Simulation summary

monoclinic Ga3 In3 Se2 Te4 (Cm, no. 8) by r2SCAN+D3(BJ) -> unit-cell parameter a 18.30 Å, unit cell dimension b 4.085 Å, length of lattice vector c 10.64 Å
monoclinic ordered Al0.5In0.5GaCuO4 (Pm, no. 6) by DFT (PBE) -> formation energy per atom -1.52 eV per atom
FeYAsS (P4/nmm), (100) surface, 4.4 Å film by DFT (PBE) -> mean NN distance 2.474 Å, slab thickness between the outermost nuclei 2.992 Å, shortest interatomic contact 2.297 Å
orthorhombic Ge1 Si1 V1(110) slab (F222, no. 22), 6.1 Å thick film by DFT (PBE) -> vacuum work function 4.50 eV
L12 lanthanum tristannide(111) slab (Pm-3m, no. 221), 5.5 Å thick film by PW91 -> calculated bandgap energy 0.00 eV; vs measured: bulk LaSn3 (Pm-3m): band gap = 0 eV (a metal, no gap)
hexagonal Nb1 S2 Sn1 (P6_3/mmc, no. 194) by DFT (PBEsol) (remark: doubtful) -> density of states within about 0.4 eV of the Fermi energy 0.321 states/eV per atom
tetragonal germanium oxide(101) slab, 12.1 Å thick film by HSE06@PBE -> electron affinity 5.01 eV
tetragonal Al1 As2 Ga2 Sb1(100) slab (I-4m2, no. 119), 6.2 Å thick film by r2SCAN meta-GGA -> electron affinity 4.77 eV
trigonal Mo1 S3 Se1 Ti1 (P3m1, no. 156), neutral Se-on-S antisite (Se_S) (site 1 of 6), 36-atom supercell, referenced to the pure elements by rev-vdW-DF2 -> defect formation energy 0.52 eV
rhombohedral N2 Si1 Ti1(11-20) slab (R-3m, no. 166), 6.9 Å thick film by DFT (PBE) -> vacuum work function 4.10 eV
TiTaWN3 (P3m1), neutral Ti vacancy, 24-atom cell by r2SCAN meta-GGA -> average displacement of first-nearest-neighbor atoms away from the defect site 0.065 Å, displacement d_max of the most displaced host atom 0.111 Å
tetragonal ordered Sn0.2Si0.8C (I-4, no. 82) by mBJ -> calculated maximum bandgap in the neighbourhood of the Fermi energy 2.506 eV, calculated energy gap between occupied and unoccupied states 2.506 eV
Li1 Zn1, thin film exposing the (111) face, approximately 11 Å thick, with Au on the outermost Li sites by PBEsol+D3(BJ) -> density of states within about 0.2 eV of the Fermi energy 0.310 states/eV per atom
hexagonal Al1 N1 Ti2 (P6_3/mmc, no. 194), neutral Al-on-N antisite (Al_N), 32-atom supercell, referenced to the pure elements by DFT (PBEsol) -> defect formation energy 8.97 eV
rhombohedral Pb1 Se1 Sn1 Te1 (R3m, no. 160) by DFT (PBEsol) -> cell volume per atom 29.5 A^3/atom
hexagonal Hf1 Ti2(11-20) slab (P-6m2, no. 187), 11.6 Å thick film by PBE+rVV10L -> vacuum work function 4.45 eV